| formula | space group | case | method | remark | result | observed |
|---|---|---|---|---|---|---|
| NaLiC₂ | C2/c | - | mBJ | - | calculated minimum direct band gap 4.928 eV | - |
| Cu₆SnSb | Pmm2 | - | PBE+D3 | - | cell volume per atom 14 Å³/atom | - |
| Ge₅Se₄Te | C2/m | - | optB88-vdW | doubtful: it includes the strain energy of another functional's geometry | E_f -0.2 eV atom⁻¹ | - |
| rhombohedral BaTiO₃ | - | uniaxially strained by +3% along [0001] | SevenNet-0 (machine-learned potential) | - | cell volume per atom 14 Å³/atom | unstrained BaTiO3 (R3m): volume 12.83 Å³/atom (diffraction) |
| GeSi₁₁ | Pmm2 | uniaxially strained by +3% along [010] | PBEsol | - | cell volume per atom 21 Å³/atom | - |
| Sr2AlNbO6 | P4/mmm | - | PBEsol | - | Hill shear modulus 114.0 GPa; Young's modulus (Voigt–Reuss–Hill average) 281.4 GPa; ν_VRH 0.235; longitudinal acoustic velocity (polycrystalline average) 7.773 km/s; S-wave velocity of the polycrystalline material 4.577 km/s | - |
| AlC₆ | P6/mmm | - | PET-OMat-S (machine-learned potential) | doubtful: it relaxed to a cell whose proportions differ from the given one's by over 8% | E_f 0.2 eV atom⁻¹ | - |
| GaInO₃ | C2/m | - | PBEsol | doubtful | hole conductivity effective mass (directional harmonic mean) 0.629 m₀ | - |
| PbZrO₃ | Amm2 | (010)-plane biaxial strain: -0.5% | LDA | - | E(ε) − E(0) 0.509 meV/atom; mean biaxial stress (tension positive) -1.163 GPa | - |
| Li2CaMn3O8 | R-3m | - | PBE | - | electron effective mass 1.41 m₀ | - |
| Hg2SeTe | R3m | - | MACE-MPA-0 (machine-learned potential) | - | bulk modulus B 38 GPa | - |
| AlB₇As₈ | Imm2 | - | r2SCAN+rVV10 | - | calculated band gap 0.6 eV | - |
| Sb₂Te₃ | R-3m | (0001)-plane biaxial strain: +3% | HSE06 | doubtful: the step to a band edge, which was taken from another method's bands, may not hold here | calculated band gap 0.0 eV | unstrained Sb2Te3 (tetradymite, R-3m): band gap 0.3 eV (298 K) |
| Ge5SiN8 | Pm | +2% biaxial strain in the (100) plane | PBEsol | - | cell volume per atom 12 Å³/atom | - |
| 2H-NbS₂ | - | at p = 6 GPa | PBE | - | density of states within about 0.2 eV of the Fermi energy 0.834 states/eV per atom | - |
| Co₂Pd | P-3m1 | uniaxially strained by -1.5% along [0001] | MEAM (force field) | - | E(ε) − E(0) 2.689 meV/atom; uniaxial stress (+ tensile, − compressive) -4.578 GPa | - |